{"compound": "table salt", "system": "under an applied pressure of 8 GPa", "method": "AM05", "V/N [Å3/atom]": 18.6, "measured": "NaCl (Fm-3m) at ambient pressure: volume = 22.43 Å³/atom (298 K, diffraction)"}
{"compound": "cubic calcium difluoride", "system": "under an applied pressure of 8 GPa", "method": "HSE06", "calculated energy band gap [eV]": 9.99, "measured": "CaF2 (Fm-3m) at ambient pressure: band gap = 12.1 eV"}